Relaxed structures from a DFT study of interstitial Li in Y3Al5O12 (Ia-3d)

They can include metastable forms and reference structures, such as a clean host or a free molecule. Learned potentials proposed many of the starting structures, and made any amorphous part.

A periodic cell (Al20LiO48Y12, charge +1), relaxed in r2SCAN with forces of up to 0.15 eV/Å left:
81
Lattice="6.0052 6.0052 -6.0052 6.0052 6.0052 6.0052 6.0052 -6.0052 -6.0052" pbc="T T T"
O 11.626 0.596 -10.214
Al 10.462 -0.208 -9.154
O 13.221 2.423 -8.632
O 9.417 1.126 -8.484
Li 11.144 1.532 -8.181
Al 12.161 3.217 -7.465
O 8.436 3.339 -7.236
O 7.786 -0.362 -6.614
O 6.61 -4.213 -6.367
O 11.488 1.879 -6.429
O 12.694 4.325 -6.292
Al 9.022 -1.486 -6.031
Y 8.958 1.503 -5.966
Al 9.026 4.5 -6.025
Y 15.018 4.51 -6.012
O 6.616 1.788 -5.64
O 10.232 -0.326 -5.439
O 7.801 5.631 -5.422
O 13.815 6.429 -5.371
O 8.421 -2.618 -4.806
O 14.373 2.589 -4.814
O 9.614 3.37 -4.795
Y 6.036 -2.959 -4.538
Al 6.008 2.994 -4.508
Y 12.005 3.014 -4.483
O 6.363 -0.6 -4.213
O 12.374 0.601 -4.228
O 11.634 5.428 -4.213
O 15.296 4.691 -3.691
O 8.637 1.224 -3.62
O 9.366 7.227 -3.614
O 4.787 2.393 -3.38
O 7.214 3.612 -3.369
O 13.228 8.417 -3.372
Y 4.495 0.03 -3.013
Al 7.506 0.02 -3.01
Y 10.507 0.001 -3.003
Al 9.017 3.007 -3.001
Y 7.534 5.97 -3.037
Al 10.505 6.022 -3
Y 13.486 6 -3.003
O 4.833 -2.478 -2.602
O 10.792 2.384 -2.636
O 13.212 3.592 -2.634
O 8.616 -1.214 -2.407
O 2.624 1.206 -2.396
O 9.386 4.791 -2.408
O 6.377 0.619 -1.789
O 5.603 5.475 -1.835
O 11.636 6.631 -1.789
Y 6.011 2.991 -1.504
Al 12.001 2.995 -1.505
Y 12.004 9.016 -1.505
O 8.413 2.639 -1.22
O 3.612 3.385 -1.245
O 9.611 8.649 -1.224
O 4.241 -0.374 -0.618
O 10.228 0.368 -0.607
O 7.793 6.358 -0.641
O 11.409 4.225 -0.384
Al 6.022 0.059 0.03
Y 3.004 1.504 -0.009
Al 9.029 1.519 0.002
Y 9.018 4.511 -0.019
Al 6.027 6.018 0
Al 12.002 6.01 -0.013
Al 9.002 7.498 -0.026
O 6.602 4.228 0.347
O 5.393 1.808 0.37
O 11.411 10.232 0.386
O 10.223 6.378 0.592
O 9.639 2.662 1.21
Al 6.01 3.021 1.498
O 8.657 4.79 2.402
O 4.792 3.624 2.626
Al 3.015 3.008 2.987
Al 8.995 3.004 2.974
Al 7.504 5.998 2.992
Al 8.972 8.959 2.98
O 6.375 5.394 4.21
Al 6.015 6.01 5.987

A periodic cell (Al20LiO48Y12, charge +1), relaxed in r2SCAN with forces of up to 0.25 eV/Å left:
81
Lattice="6.0052 6.0052 -6.0052 6.0052 6.0052 6.0052 6.0052 -6.0052 -6.0052" pbc="T T T"
O 11.649 0.607 -10.21
Al 10.509 -0.008 -9.014
Al 9.034 2.995 -9.007
O 13.248 2.414 -8.61
O 9.396 1.214 -8.381
Al 12.027 3.018 -7.488
O 8.414 3.37 -7.224
O 7.795 -0.372 -6.637
O 6.626 -4.229 -6.377
O 11.501 1.806 -6.28
O 12.614 4.239 -6.343
Al 8.979 -1.52 -6.025
Al 6.052 -0.029 -6.002
Y 8.973 1.504 -5.99
Al 8.979 4.527 -6.025
Y 15.023 4.508 -6.005
Al 6.008 6.007 -5.99
O 6.637 1.79 -5.638
O 10.174 -0.379 -5.406
Li 13.18 1.566 -5.406
O 7.791 5.649 -5.387
O 13.802 6.38 -5.398
O 14.546 2.57 -4.859
O 8.403 -2.637 -4.793
O 9.552 3.406 -4.777
Y 6.019 -3.008 -4.494
Al 6.022 3.006 -4.505
Y 11.753 3.283 -4.439
O 6.414 -0.626 -4.214
O 12.383 0.509 -4.229
O 11.61 5.486 -4.216
O 8.641 1.224 -3.605
O 15.375 4.784 -3.61
O 9.371 7.245 -3.602
O 4.807 2.387 -3.379
O 7.216 3.616 -3.355
O 13.243 8.396 -3.382
Al 9.029 -2.975 -3.027
Y 4.522 -0.008 -3.008
Al 7.523 -0.003 -3
Y 10.511 0.006 -2.98
Al 8.965 3.002 -2.965
Y 7.512 6.027 -2.994
Y 13.523 6.031 -3.003
Al 10.494 6.057 -2.969
O 13.192 3.599 -2.702
O 4.803 -2.407 -2.614
O 10.766 2.405 -2.612
O 8.656 -1.21 -2.39
O 2.634 1.21 -2.421
O 9.387 4.8 -2.396
O 6.385 0.606 -1.793
O 5.634 5.411 -1.775
O 11.643 6.621 -1.768
Y 6.001 2.977 -1.516
Al 12.029 2.98 -1.503
Y 12.046 9.045 -1.516
O 9.715 8.682 -1.268
O 8.395 2.633 -1.198
O 3.586 3.369 -1.24
O 4.222 -0.373 -0.603
O 10.232 0.37 -0.599
O 7.897 6.426 -0.577
O 11.437 4.197 -0.374
Al 9.276 7.495 -0.092
Al 6.016 0.041 -0.022
Y 3.001 1.504 -0.006
Al 9.019 1.501 0.008
Y 9.03 4.491 0.01
Al 5.883 5.865 0.001
O 6.613 4.199 0.345
O 5.397 1.794 0.355
O 11.417 10.226 0.382
O 10.318 6.32 0.621
O 9.634 2.626 1.221
Al 6.021 2.991 1.492
O 8.658 4.774 2.397
O 4.815 3.635 2.601
Al 7.522 5.972 3.016
Al 9.017 8.994 2.971
O 6.387 5.398 4.235

A periodic cell (Al20LiO48Y12, charge +1), relaxed in r2SCAN with forces of up to 0.19 eV/Å left:
81
Lattice="6.0052 6.0052 -6.0052 6.0052 6.0052 6.0052 6.0052 -6.0052 -6.0052" pbc="T T T"
O 11.634 0.527 -10.23
Al 10.479 -0.063 -9.018
Al 14.967 2.965 -9.012
O 13.187 2.345 -8.633
O 9.351 1.165 -8.417
Al 11.987 2.959 -7.502
O 8.388 3.339 -7.203
O 7.757 -0.387 -6.599
O 6.564 -4.271 -6.363
O 11.372 1.749 -6.363
O 12.579 4.182 -6.371
Y 9.042 1.42 -6.051
Al 9.174 4.516 -6.145
Al 8.953 -1.544 -5.989
Y 14.954 4.471 -6.011
O 6.564 1.794 -5.604
O 7.826 5.513 -5.465
O 10.193 -0.428 -5.403
O 13.771 6.342 -5.389
Li 7.56 3.636 -5.163
O 8.341 -2.672 -4.78
O 14.357 2.593 -4.784
O 9.504 3.356 -4.833
Y 5.962 -3.043 -4.495
Al 5.734 2.862 -4.453
Y 11.994 2.957 -4.492
O 6.331 -0.633 -4.22
O 12.34 0.554 -4.213
O 11.595 5.355 -4.234
O 8.626 1.179 -3.633
O 15.347 4.724 -3.602
O 9.329 7.175 -3.607
O 7.084 3.507 -3.414
O 13.187 8.364 -3.352
O 4.648 2.288 -3.277
Y 10.473 -0.056 -3.007
Y 4.464 -0.035 -3.004
Al 7.48 -0.026 -3.02
Al 8.975 2.937 -2.98
Al 14.918 2.944 -2.959
Y 7.466 5.984 -2.97
Al 10.464 5.952 -3.013
Y 13.471 5.962 -3.003
Al 14.974 8.96 -3.009
O 4.748 -2.441 -2.607
O 10.755 2.361 -2.645
O 13.173 3.574 -2.619
O 8.597 -1.254 -2.406
O 2.541 1.156 -2.359
O 9.309 4.734 -2.426
O 6.384 0.6 -1.798
O 5.599 5.356 -1.779
O 11.594 6.559 -1.786
Y 5.961 2.962 -1.469
Al 11.962 2.952 -1.494
Y 11.925 8.943 -1.521
O 8.372 2.6 -1.215
O 3.541 3.331 -1.194
O 9.565 8.603 -1.21
O 4.274 -0.317 -0.677
O 10.185 0.318 -0.603
O 7.754 6.331 -0.608
O 11.362 4.171 -0.364
Al 6.016 -0.003 -0.01
Y 2.957 1.481 0.01
Al 8.98 1.463 -0.001
Y 8.979 4.47 0.008
Al 5.977 5.95 0.012
Al 11.974 5.961 0
Al 8.953 7.468 0.001
Al 11.972 11.963 -0.014
O 5.381 1.759 0.38
O 6.592 4.177 0.378
O 11.379 10.152 0.395
O 10.193 6.363 0.604
O 9.583 2.591 1.217
Al 5.978 2.969 1.51
O 8.608 4.745 2.405
O 4.743 3.557 2.627
Al 7.454 5.94 3.014
O 6.313 5.324 4.221

A periodic cell (Al20LiO48Y12, charge +1), relaxed in r2SCAN with forces of up to 0.19 eV/Å left:
81
Lattice="6.0052 6.0052 -6.0052 6.0052 6.0052 6.0052 6.0052 -6.0052 -6.0052" pbc="T T T"
O 11.631 0.576 -10.204
Al 10.502 -0.012 -8.985
O 13.227 2.386 -8.632
O 9.4 1.256 -8.41
Al 12.016 3.001 -7.504
O 8.404 3.378 -7.23
O 7.775 -0.369 -6.543
O 11.409 1.785 -6.376
O 12.617 4.222 -6.378
O 6.625 -4.308 -6.311
Al 9.011 -1.508 -5.982
Y 9.026 1.503 -6.013
Al 9.007 4.494 -6.002
Y 15.011 4.499 -6.03
Al 6.006 5.962 -5.969
Al 6 0.112 -5.873
O 6.599 1.832 -5.625
O 13.797 6.414 -5.486
O 10.228 -0.374 -5.402
O 7.793 5.601 -5.377
O 8.395 -2.64 -4.778
O 14.401 2.645 -4.787
O 9.619 3.362 -4.796
Y 6.011 -3.016 -4.49
Al 5.983 3.031 -4.485
Y 12.007 2.996 -4.507
O 6.35 -0.602 -4.201
O 12.384 0.599 -4.22
O 11.673 5.407 -4.234
O 8.605 1.199 -3.633
O 15.307 4.832 -3.596
O 9.387 7.216 -3.604
O 4.763 2.421 -3.368
O 7.212 3.612 -3.367
O 13.237 8.479 -3.405
Y 13.58 6.28 -3.278
Al 3.04 -2.948 -3.001
Y 4.487 0.015 -2.978
Al 7.496 -0.007 -2.992
Y 10.494 -0.029 -3.036
Al 8.983 2.992 -3.031
Al 14.975 3.004 -2.983
Y 7.507 5.998 -2.996
Al 10.519 6.003 -3.026
Al 9.002 8.994 -2.998
O 10.741 2.309 -2.673
O 4.806 -2.378 -2.63
O 13.16 3.468 -2.571
O 8.626 -1.225 -2.391
O 2.622 1.204 -2.383
O 9.404 4.777 -2.418
O 6.359 0.613 -1.794
O 5.628 5.39 -1.777
O 11.724 6.535 -1.813
Li 12.575 4.847 -1.601
Al 11.927 2.739 -1.484
Y 5.994 3.008 -1.499
Y 12.018 9.049 -1.5
O 8.402 2.649 -1.233
O 3.582 3.374 -1.209
O 9.629 8.626 -1.215
O 4.21 -0.373 -0.603
O 10.24 0.374 -0.616
O 7.8 6.372 -0.607
O 11.435 4.125 -0.422
Al 5.981 -0.005 -0.039
Y 2.995 1.491 0.009
Al 9.04 1.525 -0.049
Y 9.01 4.504 -0.019
Al 6.013 6.007 -0.002
Al 8.997 7.514 0.006
O 5.4 1.79 0.378
O 6.616 4.23 0.359
O 11.375 10.223 0.374
O 10.228 6.379 0.59
O 9.616 2.631 1.207
Al 5.981 3.041 1.48
O 8.652 4.804 2.385
O 4.78 3.602 2.636
Al 7.501 5.994 3.002
O 6.369 5.381 4.217

A periodic cell (Al40LiO96Y24, charge +1), relaxed in r2SCAN with forces of up to 0.12 eV/Å left:
161
Lattice="0 0 -12.0104 0 12.0104 0 12.0104 0 0" pbc="T T T"
Al 9.008 1.497 -12.005
Al 3.006 4.505 -12.008
O 5.396 1.784 -11.635
O 6.619 4.209 -11.633
O 0.609 7.789 -11.642
O 11.401 10.226 -11.624
O 7.787 0.372 -11.403
O 4.22 5.633 -11.401
O 10.223 6.37 -11.407
O 1.78 11.643 -11.404
O 9.624 2.639 -10.794
O 2.397 3.371 -10.79
O 8.37 8.592 -10.816
O 3.6 9.377 -10.796
Y 0.03 3.042 -10.536
Al 6.007 2.995 -10.506
Al -0.001 8.992 -10.514
Y 5.998 8.993 -10.512
O 11.616 0.598 -10.208
O 0.364 5.396 -10.211
O 6.375 6.59 -10.221
O 5.628 11.401 -10.223
O 9.285 10.688 -9.699
O 3.362 1.212 -9.608
O 8.664 4.775 -9.595
O 2.634 7.223 -9.617
O 7.224 2.385 -9.369
O 4.792 3.6 -9.374
O 10.789 8.391 -9.382
O 1.203 9.616 -9.373
Al 10.457 11.792 -9.155
Al 3.014 3.002 -9.004
Al 8.993 2.988 -9.029
Al 1.506 6.02 -9.008
Y 4.505 6.002 -9.009
Al 7.506 5.983 -9.01
Y 10.511 6.022 -9.011
Al 3.006 9 -9.008
Al 8.969 8.95 -9.027
Y 1.526 11.974 -9.035
Al 4.5 12.009 -9.009
Y 7.477 11.99 -9.01
O 1.207 2.407 -8.618
O 10.843 3.52 -8.602
O 4.784 8.39 -8.64
O 7.206 9.588 -8.639
O 9.42 1.117 -8.479
O 2.617 4.787 -8.399
O 8.635 7.198 -8.397
O 3.374 10.788 -8.409
Li 11.148 1.521 -8.174
O 5.629 0.607 -7.794
O 6.378 5.381 -7.792
O 0.374 6.621 -7.788
O 11.606 11.481 -7.837
Y 5.997 3.002 -7.501
Al 0.157 3.216 -7.454
Y 0.004 8.993 -7.508
Al 5.996 8.993 -7.504
O 3.605 2.646 -7.213
O 8.439 3.331 -7.229
O 2.398 8.643 -7.221
O 9.616 9.386 -7.248
O 1.787 0.365 -6.623
O 10.251 5.626 -6.615
O 4.23 6.382 -6.61
O 7.787 11.643 -6.619
O 11.485 1.881 -6.425
O 6.617 7.787 -6.371
O 5.397 10.22 -6.381
O 0.693 4.323 -6.282
Al 0.02 0.016 -5.996
Al 2.998 1.505 -6.006
Y 8.953 1.5 -5.952
Y 3.045 4.526 -5.96
Al 9.031 4.494 -6.017
Al 6.018 6.003 -6.005
Al 0.02 6.062 -5.967
Al 3.022 7.523 -6.002
Y 9.003 7.506 -6
Y 3.01 10.513 -6.007
Al 9.019 10.518 -6.027
Al 5.996 12.004 -6.007
O 0.588 10.238 -5.66
O 6.611 1.787 -5.632
O 5.41 4.217 -5.63
O 11.4 7.814 -5.633
O 4.215 0.372 -5.406
O 7.808 5.622 -5.417
O 1.809 6.42 -5.369
O 10.23 11.681 -5.436
O 2.395 2.63 -4.785
O 9.622 3.367 -4.786
O 3.622 8.656 -4.789
O 8.419 9.389 -4.805
Y 0.002 3.02 -4.476
Al 6.006 3.002 -4.495
Al 0.002 9.03 -4.504
Y 6.006 9.01 -4.504
O 0.36 0.618 -4.223
O 11.641 5.423 -4.204
O 5.642 6.604 -4.217
O 6.37 11.407 -4.223
O 8.634 1.215 -3.608
O 3.373 4.792 -3.601
O 9.373 7.225 -3.615
O 2.625 10.804 -3.615
O 4.789 2.398 -3.368
O 7.225 3.605 -3.368
O 1.213 8.422 -3.373
O 10.794 9.631 -3.376
Al 1.497 0.008 -3.006
Y 4.497 0.003 -3.001
Al 7.497 -0.001 -3.003
Y 10.504 0 -2.995
Al 3.003 3.002 -2.998
Al 9.009 3.008 -2.994
Y 1.504 6.019 -2.997
Al 4.508 6.008 -2.997
Y 7.507 6.002 -3.004
Al 10.507 6.019 -2.994
Al 3.003 9.016 -3.004
Al 9.007 9.009 -3.015
O 10.796 2.395 -2.627
O 1.215 3.61 -2.627
O 7.219 8.408 -2.639
O 4.787 9.62 -2.632
O 2.627 1.218 -2.393
O 9.383 4.792 -2.396
O 3.374 7.226 -2.4
O 8.632 10.796 -2.407
O 6.37 0.605 -1.787
O 5.635 5.392 -1.785
O 11.642 6.623 -1.782
O 0.364 11.414 -1.79
Al 0 3.003 -1.498
Y 6.004 3 -1.495
Y 0.001 9.012 -1.502
Al 6 9.005 -1.505
O 8.408 2.63 -1.212
O 3.606 3.371 -1.211
O 9.613 8.631 -1.227
O 2.392 9.38 -1.217
O 10.215 0.356 -0.601
O 1.788 5.636 -0.598
O 7.792 6.357 -0.62
O 4.212 11.643 -0.603
O 0.598 1.79 -0.359
O 11.411 4.225 -0.373
O 5.402 7.786 -0.372
O 6.602 10.221 -0.371
Al 6 0 -0.001
Al 12.005 0 -0.01
Y 3.01 1.501 -0.008
Y 9.009 4.5 -0.009
Al 0 6.013 -0.005
Al 6.006 5.997 -0.001
Y 3.008 7.507 -0.006
Al 9.004 7.489 -0.02
Al 2.998 10.509 -0.003
Y 8.963 10.486 -0.041

A periodic cell (Al20LiO48Y12, charge +1), relaxed in HSE06:
81
Lattice="6.0052 6.0052 -6.0052 6.0052 6.0052 6.0052 6.0052 -6.0052 -6.0052" pbc="T T T"
O 11.626 0.594 -10.211
Al 10.462 -0.212 -9.155
O 13.216 2.423 -8.633
O 9.421 1.123 -8.488
Li 11.145 1.529 -8.179
Al 12.164 3.22 -7.463
O 8.435 3.335 -7.232
O 7.79 -0.359 -6.616
O 6.609 -4.211 -6.363
O 11.489 1.883 -6.432
O 12.695 4.324 -6.287
Al 9.022 -1.487 -6.032
Y 8.956 1.505 -5.961
Al 9.027 4.499 -6.026
Y 15.018 4.51 -6.014
O 6.614 1.792 -5.642
O 10.228 -0.322 -5.44
O 7.805 5.634 -5.421
O 13.819 6.423 -5.372
O 8.42 -2.621 -4.81
O 14.375 2.595 -4.817
O 9.614 3.369 -4.796
Y 6.038 -2.955 -4.535
Al 6.006 2.994 -4.506
Y 12.006 3.01 -4.487
O 6.361 -0.601 -4.212
O 12.37 0.601 -4.226
O 11.64 5.427 -4.208
O 15.292 4.692 -3.692
O 8.638 1.219 -3.619
O 9.36 7.224 -3.614
O 4.789 2.39 -3.375
O 7.21 3.613 -3.365
O 13.226 8.418 -3.368
Y 4.499 0.028 -3.013
Al 7.503 0.018 -3.008
Y 10.506 0.002 -3.005
Al 9.015 3.006 -3
Y 7.529 5.97 -3.037
Al 10.505 6.023 -3.001
Y 13.488 6.004 -3.005
O 4.839 -2.48 -2.604
O 10.795 2.387 -2.64
O 13.208 3.592 -2.639
O 8.623 -1.208 -2.408
O 2.627 1.202 -2.397
O 9.383 4.794 -2.41
O 6.372 0.62 -1.791
O 5.604 5.476 -1.839
O 11.641 6.629 -1.794
Y 6.011 2.988 -1.504
Al 12.002 2.994 -1.504
Y 12.005 9.015 -1.504
O 8.414 2.642 -1.216
O 3.611 3.38 -1.241
O 9.611 8.654 -1.223
O 4.238 -0.368 -0.616
O 10.226 0.366 -0.607
O 7.795 6.355 -0.638
O 11.41 4.223 -0.381
Al 6.021 0.061 0.031
Y 3.006 1.505 -0.009
Al 9.029 1.518 0.003
Y 9.018 4.509 -0.017
Al 6.026 6.016 0.001
Al 12.001 6.011 -0.014
Al 9.001 7.5 -0.027
O 6.601 4.225 0.341
O 5.394 1.812 0.368
O 11.411 10.227 0.381
O 10.219 6.376 0.589
O 9.638 2.664 1.209
Al 6.011 3.022 1.497
O 8.662 4.793 2.404
O 4.796 3.623 2.63
Al 3.015 3.01 2.986
Al 8.995 3.005 2.976
Al 7.504 5.996 2.99
Al 8.97 8.957 2.98
O 6.372 5.396 4.206
Al 6.015 6.008 5.988

A periodic cell (Al20LiO48Y12, net moment 1 μB), relaxed in HSE06 with forces of up to 0.13 eV/Å left:
81
Lattice="6.0052 6.0052 -6.0052 6.0052 6.0052 6.0052 6.0052 -6.0052 -6.0052" pbc="T T T"
O 11.566 0.575 -10.242
Al 10.45 -0.218 -9.149
O 13.241 2.439 -8.57
O 9.415 1.122 -8.481
Li 11.143 1.517 -8.162
Al 12.149 3.229 -7.453
O 8.442 3.322 -7.245
O 7.8 -0.352 -6.617
O 6.582 -4.24 -6.439
O 11.479 1.889 -6.422
O 12.686 4.331 -6.278
Al 9.038 -1.474 -6.034
Al 6.004 -0.01 -6.002
Y 8.956 1.507 -5.958
Al 9.03 4.487 -6.04
Y 15.013 4.509 -6.01
O 6.617 1.795 -5.646
O 7.779 5.571 -5.451
O 10.241 -0.307 -5.445
O 13.819 6.419 -5.37
O 8.448 -2.556 -4.782
O 14.372 2.599 -4.816
O 9.614 3.367 -4.803
Y 6.112 -3.044 -4.534
Al 6.004 2.994 -4.51
Y 12.001 3.011 -4.492
O 6.37 -0.587 -4.208
O 12.368 0.606 -4.222
O 11.646 5.424 -4.2
O 15.281 4.687 -3.683
O 8.642 1.219 -3.621
O 9.436 7.253 -3.586
O 4.784 2.396 -3.382
O 7.206 3.599 -3.375
O 13.222 8.413 -3.366
Y 7.526 6.057 -3.113
Y 4.504 0.02 -3.002
Al 7.507 0.02 -3.007
Y 10.507 0.008 -3.006
Al 8.999 3.023 -3.006
Al 10.52 6.017 -2.984
Y 13.49 6.005 -3
O 10.782 2.399 -2.658
O 4.838 -2.486 -2.602
O 13.2 3.593 -2.647
O 8.628 -1.2 -2.389
O 2.623 1.198 -2.413
O 9.384 4.801 -2.417
O 6.378 0.617 -1.786
O 5.599 5.496 -1.84
O 11.658 6.619 -1.778
Y 6 2.998 -1.506
Al 11.985 3.001 -1.517
Y 12.007 9.012 -1.506
O 8.412 2.638 -1.223
O 3.604 3.391 -1.241
O 9.629 8.657 -1.212
O 4.236 -0.376 -0.608
O 10.214 0.359 -0.628
O 7.799 6.363 -0.616
O 11.418 4.219 -0.383
Al 6.009 0.069 0.034
Al 9.025 1.516 -0.002
Y 9.029 4.507 -0.03
Al 6.039 6.02 -0.005
Al 9.004 7.503 -0.022
Y 2.927 1.509 0.07
O 6.597 4.23 0.348
O 5.409 1.815 0.375
O 11.392 10.218 0.374
O 10.224 6.378 0.59
O 9.616 2.656 1.204
Al 6.009 3.024 1.501
O 8.657 4.789 2.406
O 4.804 3.643 2.636
Al 3.026 3.019 2.997
Al 9.003 2.999 2.961
Al 7.501 5.995 2.992
Al 8.968 8.949 2.993
O 6.366 5.376 4.196
Al 6.005 6.001 5.976

A periodic cell (Al20LiO48Y12, charge +1), relaxed in DD-RSH-CAM with forces of up to 0.19 eV/Å left:
81
Lattice="6.0052 6.0052 -6.0052 6.0052 6.0052 6.0052 6.0052 -6.0052 -6.0052" pbc="T T T"
O 11.629 0.577 -10.21
Al 10.464 -0.203 -9.151
O 13.216 2.439 -8.635
O 9.423 1.126 -8.5
Li 11.136 1.529 -8.17
Al 12.159 3.211 -7.465
O 8.446 3.333 -7.228
O 7.791 -0.358 -6.602
O 6.595 -4.209 -6.362
O 11.501 1.881 -6.434
O 12.682 4.318 -6.296
Al 9.022 -1.487 -6.031
Al 9.027 4.499 -6.026
Y 15.015 4.51 -6.011
Y 8.942 1.505 -5.948
O 6.599 1.794 -5.642
O 10.224 -0.32 -5.451
O 7.807 5.636 -5.434
O 13.819 6.418 -5.388
O 8.433 -2.624 -4.812
O 14.391 2.6 -4.818
O 9.6 3.368 -4.797
Y 6.039 -2.953 -4.534
Al 6.005 2.997 -4.506
Y 12.008 3.008 -4.49
O 6.359 -0.588 -4.211
O 12.369 0.586 -4.225
O 11.645 5.44 -4.207
O 15.3 4.698 -3.679
O 8.638 1.217 -3.604
O 9.359 7.221 -3.599
O 4.793 2.404 -3.373
O 7.209 3.6 -3.364
O 13.225 8.433 -3.367
Y 4.499 0.036 -3.017
Al 7.503 0.015 -3.008
Y 10.507 0.003 -3.001
Al 9.017 3.006 -2.999
Y 7.528 5.968 -3.038
Al 10.507 6.022 -3.003
Y 13.491 6.006 -3.007
O 4.843 -2.497 -2.606
O 10.799 2.402 -2.644
O 13.206 3.578 -2.644
O 8.628 -1.205 -2.421
O 2.63 1.205 -2.414
O 9.381 4.797 -2.424
O 6.37 0.606 -1.796
O 5.605 5.492 -1.842
O 11.645 6.614 -1.798
Y 6.014 2.981 -1.504
Al 12.004 2.995 -1.506
Y 12.002 9.015 -1.505
O 8.43 2.644 -1.214
O 3.598 3.377 -1.237
O 9.595 8.656 -1.22
O 4.233 -0.365 -0.604
O 10.223 0.364 -0.591
O 7.795 6.352 -0.62
O 11.425 4.22 -0.38
Al 6.022 0.056 0.029
Y 3.006 1.505 -0.008
Al 9.027 1.518 0.005
Y 9.02 4.51 -0.019
Al 6.024 6.011 0.004
Al 12 6.011 -0.016
Al 8.999 7.501 -0.026
O 6.585 4.22 0.339
O 5.411 1.809 0.365
O 11.425 10.224 0.376
O 10.216 6.374 0.573
O 9.62 2.667 1.209
Al 6.01 3.02 1.496
O 8.664 4.798 2.419
O 4.798 3.607 2.631
Al 3.016 3.01 2.986
Al 8.992 3.01 2.977
Al 7.505 5.999 2.991
Al 8.973 8.962 2.98
O 6.37 5.412 4.204
Al 6.015 6.008 5.987

A periodic cell (Al20LiO48Y12, net moment 1 μB), relaxed in DD-RSH-CAM with forces of up to 0.23 eV/Å left:
81
Lattice="6.0052 6.0052 -6.0052 6.0052 6.0052 6.0052 6.0052 -6.0052 -6.0052" pbc="T T T"
O 11.567 0.559 -10.243
Al 10.454 -0.209 -9.145
O 13.243 2.455 -8.572
O 9.415 1.12 -8.495
Li 11.131 1.516 -8.148
Al 12.145 3.221 -7.457
O 8.454 3.317 -7.24
O 7.802 -0.354 -6.602
O 6.568 -4.24 -6.439
O 11.492 1.892 -6.421
O 12.672 4.324 -6.285
Al 9.04 -1.475 -6.033
Al 6.003 -0.011 -6.004
Al 9.029 4.489 -6.044
Y 15.014 4.51 -6.011
Y 8.944 1.505 -5.949
O 6.604 1.797 -5.645
O 10.237 -0.304 -5.457
O 7.78 5.572 -5.464
O 13.821 6.412 -5.385
O 8.462 -2.558 -4.785
O 14.388 2.607 -4.819
O 9.598 3.367 -4.807
Y 6.119 -3.048 -4.532
Al 6.002 2.995 -4.509
Y 12.004 3.011 -4.489
O 6.367 -0.567 -4.206
O 12.365 0.592 -4.219
O 11.649 5.438 -4.197
O 15.288 4.693 -3.67
O 8.641 1.217 -3.608
O 9.436 7.254 -3.572
O 4.788 2.408 -3.375
O 7.203 3.58 -3.371
O 13.22 8.427 -3.364
Y 7.53 6.064 -3.121
Y 4.498 0.021 -3.005
Al 7.506 0.018 -3.005
Y 10.506 0.006 -3.002
Al 9 3.024 -3.007
Al 10.518 6.017 -2.985
Y 13.491 6.006 -3.002
O 10.784 2.414 -2.659
O 4.842 -2.506 -2.606
O 13.198 3.581 -2.648
O 8.632 -1.195 -2.402
O 2.625 1.2 -2.437
O 9.381 4.803 -2.431
O 6.372 0.605 -1.791
O 5.604 5.515 -1.845
O 11.66 6.603 -1.783
Y 6.001 2.994 -1.503
Al 11.986 3.001 -1.518
Y 12.003 9.012 -1.505
O 8.428 2.643 -1.22
O 3.591 3.387 -1.237
O 9.616 8.659 -1.208
O 4.234 -0.375 -0.596
O 10.211 0.36 -0.614
O 7.8 6.362 -0.592
O 11.434 4.214 -0.38
Al 6.009 0.065 0.034
Al 9.022 1.515 -0.001
Y 9.033 4.512 -0.03
Al 6.038 6.018 -0.002
Al 9.004 7.504 -0.02
Y 2.925 1.505 0.073
O 6.581 4.226 0.341
O 5.433 1.814 0.37
O 11.404 10.214 0.37
O 10.223 6.376 0.575
O 9.591 2.658 1.202
Al 6.011 3.023 1.499
O 8.66 4.792 2.421
O 4.81 3.629 2.637
Al 3.03 3.021 2.998
Al 9.001 3.001 2.963
Al 7.502 5.996 2.99
Al 8.968 8.954 2.992
O 6.364 5.39 4.191
Al 6.003 5.998 5.973
